Calculated properties

GGA-PBE run on ordered PbSe0.5Te0.5 (R-3m) finished: a-axis length = 4.511 angstrom, c-axis lattice parameter = 22.10 angstrom, ρ_calc = 7.945 g/cc, mean nearest-neighbor separation = 3.157 angstrom
r²SCAN run on Lu2Pd2Pb (P4/mbm) finished: a-axis length = 7.716 angstrom, c-axis lattice parameter = 3.595 angstrom, ρ_calc = 11.95 g/cc, mean nearest-neighbor separation = 2.855 angstrom [experiment: a = 7.693, c = 3.56 Å (diffraction)]
GGA-PBE run on VNbCB (R3m), [0001] axis strained uniaxially by +2% finished: a-axis length = 3.094 angstrom, c-axis lattice parameter = 15.50 angstrom, ρ_calc = 6.465 g/cc, mean nearest-neighbor separation = 2.168 angstrom, minimum distance from C to its nearest neighbors = 2.137 angstrom, maximum first-shell bond length around carbon = 2.220 angstrom
GGA-PBE run on Au10SnBi (C2) finished: a-axis length = 10.18 angstrom, lattice parameter b = 5.210 angstrom, c-axis lattice parameter = 9.224 angstrom, ρ_calc = 16.40 g/cc, mean nearest-neighbor separation = 2.909 angstrom, lattice angle β of the conventional cell = 108.0 deg
GGA-PBEsol run on GeSi3C (Cm) finished: a-axis length = 18.57 angstrom, lattice parameter b = 3.545 angstrom, c-axis lattice parameter = 5.097 angstrom, ρ_calc = 3.475 g/cc, mean nearest-neighbor separation = 2.065 angstrom, lattice angle β of the conventional cell = 105.9 deg
GGA-PBEsol run on Ca5As3H (P6_3/mcm), under biaxial strain of +1% in the (0001) plane finished: a-axis length = 8.475 angstrom, c-axis lattice parameter = 6.498 angstrom, ρ_calc = 3.501 g/cc, mean nearest-neighbor separation = 2.828 angstrom, minimum distance from Ca to its nearest neighbors = 2.651 angstrom, maximum first-shell bond length around calcium = 3.635 angstrom
PBE+U run on Eu2TiNi3 (P-3) finished: a-axis length = 7.401 angstrom, c-axis lattice parameter = 7.837 angstrom
GGA-PBE run on ScNbN2O (Cmmm), [010] axis strained uniaxially by +2% finished: a-axis length = 5.469 angstrom, lattice parameter b = 10.85 angstrom, c-axis lattice parameter = 5.593 angstrom, ρ_calc = 3.640 g/cc, mean nearest-neighbor separation = 1.966 angstrom, minimum distance from Sc to its nearest neighbors = 1.884 angstrom
r²SCAN+D3(BJ) run on NbW3S4Se4 (Pm) finished: a-axis length = 5.663 angstrom, lattice parameter b = 3.276 angstrom, c-axis lattice parameter = 12.66 angstrom, ρ_calc = 7.696 g/cc, mean nearest-neighbor separation = 2.450 angstrom, lattice angle β of the conventional cell = 90.24 deg
rVV10 run on NiPS3 (C2/m), under biaxial strain of +0.75% in the (001) plane finished: a-axis length = 5.917 angstrom, lattice parameter b = 10.25 angstrom, c-axis lattice parameter = 6.606 angstrom, ρ_calc = 3.227 g/cc, mean nearest-neighbor separation = 2.151 angstrom, minimum distance from Ni to its nearest neighbors = 2.475 angstrom [experiment: NiPS3 (monoclinic layered, C2/m): a = 5.816, b = 10.074, c = 6.621 Å (single crystal, 293 K, single-crystal XRD, on the paper's own axes)]
r²SCAN run on Li2O (Fm-3m), under biaxial strain of +2% in the (111) plane finished: a-axis length = 4.609 angstrom, ρ_calc = 2.029 g/cc, mean nearest-neighbor separation = 1.965 angstrom, minimum distance from O to its nearest neighbors = 1.965 angstrom, maximum first-shell bond length around oxygen = 2.006 angstrom, (111) out-of-plane strain = -1.081 % [experiment: unstrained Li2O (Fm-3m): a = 4.61 Å (300 K, neutron diffraction), density 2 g/cm³ (293 K)]
GGA-PBEsol run on MoGeSi (I4mm), under biaxial strain of -1.5% in the (001) plane finished: a-axis length = 3.197 angstrom, c-axis lattice parameter = 8.069 angstrom, ρ_calc = 7.919 g/cc, mean nearest-neighbor separation = 2.608 angstrom, minimum distance from Si to its nearest neighbors = 2.595 angstrom, maximum first-shell bond length around silicon = 2.761 angstrom
GGA-PBE run on PtPdCd2 (C2/m) finished: a-axis length = 9.116 angstrom, lattice parameter b = 3.018 angstrom, c-axis lattice parameter = 5.275 angstrom, ρ_calc = 12.26 g/cc, mean nearest-neighbor separation = 2.838 angstrom, lattice angle β of the conventional cell = 100.8 deg
GGA-PBE run on VNbO4 (Cmmm), [010] axis strained uniaxially by +2% finished: a-axis length = 6.630 angstrom, lattice parameter b = 6.865 angstrom, c-axis lattice parameter = 2.981 angstrom, ρ_calc = 5.088 g/cc, mean nearest-neighbor separation = 1.999 angstrom, minimum distance from V to its nearest neighbors = 1.981 angstrom
r²SCAN run on Hf3CN2 (P2/m), +2% biaxial strain in the (100) plane finished: a-axis length = 5.521 angstrom, lattice parameter b = 3.282 angstrom, c-axis lattice parameter = 8.043 angstrom, ρ_calc = 13.11 g/cc, mean nearest-neighbor separation = 2.267 angstrom, minimum distance from Hf to its nearest neighbors = 2.252 angstrom
r²SCAN run on Ti3Pt3GeSi2 (P-62m), under biaxial strain of +2% in the (0001) plane finished: a-axis length = 6.560 angstrom, c-axis lattice parameter = 3.736 angstrom, ρ_calc = 10.23 g/cc, mean nearest-neighbor separation = 2.529 angstrom, minimum distance from Ge to its nearest neighbors = 2.590 angstrom, maximum first-shell bond length around germanium = 2.710 angstrom
GGA-PBEsol run on ordered Mg0.375Zn0.625O (Cm), under biaxial strain of -2.25% in the (100) plane finished: a-axis length = 11.91 angstrom, lattice parameter b = 3.188 angstrom, c-axis lattice parameter = 11.01 angstrom, ρ_calc = 4.725 g/cc, mean nearest-neighbor separation = 1.955 angstrom, minimum distance from Zn to its nearest neighbors = 1.952 angstrom
r²SCAN run on Ba2YInSe5 (Cmc2_1), under biaxial strain of -0.5% in the (001) plane finished: a-axis length = 4.267 angstrom, lattice parameter b = 18.90 angstrom, c-axis lattice parameter = 13.50 angstrom, ρ_calc = 5.329 g/cc, mean nearest-neighbor separation = 2.810 angstrom, minimum distance from Ba to its nearest neighbors = 3.273 angstrom [experiment: Ba2YInSe5 (Cmc21): a = 4.252, b = 18.74, c = 13.271 Å (153 K, diffraction, on the paper's own axes)]
GGA-PBE run on LaYAl2O6 (I-42m), under biaxial strain of +3% in the (001) plane finished: a-axis length = 5.477 angstrom, c-axis lattice parameter = 7.445 angstrom, ρ_calc = 5.618 g/cc, mean nearest-neighbor separation = 2.019 angstrom, minimum distance from Y to its nearest neighbors = 2.348 angstrom, maximum first-shell bond length around yttrium = 2.348 angstrom
PBE+U run on AgCrSi2O6 (C2/c) finished: a-axis length = 9.829 angstrom, lattice parameter b = 8.982 angstrom, c-axis lattice parameter = 5.387 angstrom, lattice angle β of the conventional cell = 107.2 deg
GGA-PBEsol run on Co2Ge (P6_3/mmc), P = 15 GPa finished: a-axis length = 3.877 angstrom, c-axis lattice parameter = 4.817 angstrom, ρ_calc = 10.09 g/cc, mean nearest-neighbor separation = 2.295 angstrom, average distance from the Co site to its first coordination shell = 2.484 angstrom [experiment: Co2Ge (P63/mmc) at ambient pressure: a = 3.914, c = 5.004 Å (X-ray diffraction); Co2Ge (hexagonal, P63/mmc) at ambient pressure: density 8.91 g/cm³]
GGA-PBEsol run on Sc2V2PtCu (P4/mmm), P = 4 GPa finished: a-axis length = 3.031 angstrom, c-axis lattice parameter = 10.12 angstrom, ρ_calc = 8.046 g/cc, mean nearest-neighbor separation = 2.688 angstrom, minimum distance from Cu to its nearest neighbors = 2.756 angstrom, maximum first-shell bond length around copper = 3.031 angstrom
r²SCAN run on ZrRuSi (P-62m) finished: a-axis length = 6.680 angstrom, c-axis lattice parameter = 3.697 angstrom, ρ_calc = 7.683 g/cc, mean nearest-neighbor separation = 2.579 angstrom [experiment: a = 6.684, c = 3.672 Å (diffraction)]
r²SCAN run on Pt6GeSi2 (P-6) finished: a-axis length = 6.535 angstrom, c-axis lattice parameter = 3.616 angstrom, ρ_calc = 16.13 g/cc, mean nearest-neighbor separation = 2.457 angstrom
GGA-PBE run on cubic perovskite SrTiO3, P = 7.5 GPa finished: a-axis length = 3.888 angstrom, ρ_calc = 5.183 g/cc, mean nearest-neighbor separation = 2.105 angstrom, mean bond length between the Ti site and its 6 nearest neighbours = 1.944 angstrom [experiment: SrTiO3 (cubic perovskite, Pm-3m) at ambient pressure: a = 3.9 Å (ceramic, 298 K, powder XRD); SrTiO3 (tausonite, cubic perovskite, Pm-3m) at ambient pressure: density 5.12 g/cm³]
GGA-PBEsol run on MnMo3P4 (P-6m2), at 5 GPa finished: a-axis length = 3.167 angstrom, c-axis lattice parameter = 12.14 angstrom, ρ_calc = 7.346 g/cc, mean nearest-neighbor separation = 2.352 angstrom, minimum distance from Mn to its nearest neighbors = 2.240 angstrom, maximum first-shell bond length around manganese = 2.240 angstrom
GGA-PBEsol run on TaNbO5 (Pm), [100] axis strained uniaxially by +2% finished: a-axis length = 3.918 angstrom, lattice parameter b = 3.844 angstrom, c-axis lattice parameter = 6.733 angstrom, ρ_calc = 6.051 g/cc, mean nearest-neighbor separation = 1.920 angstrom, minimum distance from Ta to its nearest neighbors = 1.925 angstrom
GGA-PBEsol run on MoWAl2N4 (P3m1), [0001] axis strained uniaxially by +0.75% finished: a-axis length = 2.970 angstrom, c-axis lattice parameter = 23.17 angstrom, ρ_calc = 7.312 g/cc, mean nearest-neighbor separation = 1.902 angstrom, minimum distance from Al to its nearest neighbors = 1.841 angstrom, maximum first-shell bond length around aluminum = 1.896 angstrom
GGA-PBEsol run on ordered Ta0.5Nb0.5Ru (P4/mmm), under biaxial strain of +0.8% in the (001) plane finished: a-axis length = 3.056 angstrom, c-axis lattice parameter = 6.703 angstrom, ρ_calc = 12.63 g/cc, mean nearest-neighbor separation = 2.702 angstrom, minimum distance from Ru to its nearest neighbors = 2.668 angstrom, maximum first-shell bond length around ruthenium = 3.130 angstrom
GGA-PBEsol run on Ga3As2Sb (Imm2), under biaxial strain of -1.5% in the (001) plane finished: a-axis length = 4.051 angstrom, lattice parameter b = 12.14 angstrom, c-axis lattice parameter = 5.884 angstrom, ρ_calc = 5.517 g/cc, mean nearest-neighbor separation = 2.468 angstrom, minimum distance from Ga to its nearest neighbors = 2.442 angstrom
r²SCAN+D3(BJ) run on ordered Ti0.5Zr0.5S2 (P-3m1) finished: a-axis length = 3.548 angstrom, c-axis lattice parameter = 22.99 angstrom, ρ_calc = 3.542 g/cc, mean nearest-neighbor separation = 2.494 angstrom, minimum distance from Zr to its nearest neighbors = 2.537 angstrom, maximum first-shell bond length around zirconium = 2.537 angstrom
GGA-PBE run on tetragonal Cu2HgI4 finished: a-axis length = 6.156 angstrom, c-axis lattice parameter = 12.91 angstrom, ρ_calc = 5.670 g/cc, mean nearest-neighbor separation = 2.672 angstrom, minimum distance from Cu to its nearest neighbors = 2.635 angstrom, maximum first-shell bond length around copper = 2.635 angstrom [experiment: a = 6.067, c = 12.227 Å (298 K, powder neutron diffraction), density 6.116 g/cm³ (tetragonal (red))]